Simulation summary

DFT (PBEsol) predicts that Al2CdSe4 [I-42m, tetragonal] has a cell volume per atom of 25 Å³/atom. As measured, Al2CdSe4 (I-4) has a volume of 25.20 Å³/atom (diffraction).
rigid-ion Morse (force field) predicts that Ge2O8TiZr [Immm, orthorhombic] has a cell volume per atom of 11 Å³/atom.
vdW-DF2 predicts that AlNaP2Se6 [C2, monoclinic] has a cell volume per atom of 27 Å³/atom.
r²SCAN+rVV10 gives AsZn2 [P4/nmm, tetragonal] a cell volume per atom of 17 Å³/atom.
DFT-LDA predicts that half-Heusler NiSbY (under biaxial strain of -3.6% in the (001) plane) has a cell volume per atom of 19 Å³/atom. As measured, unstrained NiSbY (F-43m) has a volume of 20.96 Å³/atom (diffraction).
r2SCAN meta-GGA predicts that C3GeSi4 [I-42m, tetragonal] (+0.8% uniaxial strain parallel to [001]) has a cell volume per atom of 13 Å³/atom.
DFT (PBEsol) predicts that InAl2P3 [P3m1] (at 3 GPa) has a cell volume per atom of 21 Å³/atom.
r2SCAN meta-GGA predicts that InOSn3 [Pm-3m, cubic] (under biaxial strain of +1% in the (001) plane) has a cell volume per atom of 23 Å³/atom.